PBEsol predicts that a neutral Li vacancy in LiZn2GaO4 in I-42m (32-atom cell) has a computed largest Eg near the Fermi energy of 1.741 eV and a computed gap between the highest occupied and lowest unoccupied levels of 0.000 eV.
DD-RSH-CAM gives Sc substituting for As (6-fold site) in As2Se3 in C2/m (1 in 12) a computed largest Eg near the Fermi energy of 1.114 eV and a computed gap between the highest occupied and lowest unoccupied levels of 1.114 eV. Experiment gives undoped As2Se3 (amorphous) an optical gap of 1.8 eV (300 K, optical absorption).
PBEsol gives Cs2AgCuBr6 in I4/mmm a computed largest Eg near the Fermi energy of 1.794 eV and a computed gap between the highest occupied and lowest unoccupied levels of 0.000 eV.
r2SCAN gives BaSrCa2Sb2O in I4mm, #107 a computed largest Eg near the Fermi energy of 1.002 eV and a computed gap between the highest occupied and lowest unoccupied levels of 1.002 eV.
DD-r2SCANH gives the neutral point defect H_i in vacancy-ordered double perovskite Rb2ZrCl6 (36-atom cell) a computed largest Eg near the Fermi energy of 4.141 eV, a total magnetization of the cell of 1 Bohr magnetons and a highest spin moment of any atom of 0.706 Bohr magnetons.
r2SCANh gives the point defect Mg_Mo (site 1 of 2) in beta′-MoO3 in P21/c, #14 (1 in 8) a computed largest Eg near the Fermi energy of 1.577 eV, a computed gap between the highest occupied and lowest unoccupied levels of 1.577 eV, a total magnetization of the cell of 4 Bohr magnetons and a highest spin moment of any atom of 1.544 Bohr magnetons. Measurements on undoped MoO3 (α, orthorhombic) find a band gap of 3.0 eV (bulk, approximate value).
HSEsol predicts that a sheet of ZrTeS4 has a computed largest Eg near the Fermi energy of 1.737 eV and a computed gap between the highest occupied and lowest unoccupied levels of 1.737 eV.
revPBE0+SOC gives ordered InP0.625Sb0.375 in Pm, #6 a computed largest Eg near the Fermi energy of 0.582 eV and a computed gap between the highest occupied and lowest unoccupied levels of 0.582 eV.
HSE06 gives the point defect As_Ti in LiNbO3-type MgTiO3 (1 in 8) a computed largest Eg near the Fermi energy of 2.294 eV, a computed gap between the highest occupied and lowest unoccupied levels of 1.012 eV, a total magnetization of the cell of 1 Bohr magnetons and a highest spin moment of any atom of 0.296 Bohr magnetons. In the lab, undoped MgTiO3 (R-3) shows a band gap of 3.7 eV (298 K).
HISS predicts that the point defect P_O (site 2 of 2) in orthorhombic perovskite LaGaO3 (1 in 24) (remark: doubtful: the cell isn't fully relaxed) has a computed largest Eg near the Fermi energy of 2.154 eV, a computed gap between the highest occupied and lowest unoccupied levels of 2.154 eV, a total magnetization of the cell of 1 Bohr magnetons and a highest spin moment of any atom of 0.426 Bohr magnetons. In experiments on undoped LaGaO3 (Pnma), the band gap is 4.4 eV.
GFN1-xTB (tight binding) gives the point defect Al_Si (site 1 of 4) in ordered Sn0.2Si0.8C in Cm, #8 (1 in 12) a computed largest Eg near the Fermi energy of 1.844 eV and a computed gap between the highest occupied and lowest unoccupied levels of 0.000 eV.
HSEsol gives the point defect In_Sr in cubic double perovskite Sr2AlTaO6 (12.5% In) a computed largest Eg near the Fermi energy of 2.204 eV, a computed gap between the highest occupied and lowest unoccupied levels of 1.112 eV, a total magnetization of the cell of 1 Bohr magnetons and a highest spin moment of any atom of 0.483 Bohr magnetons.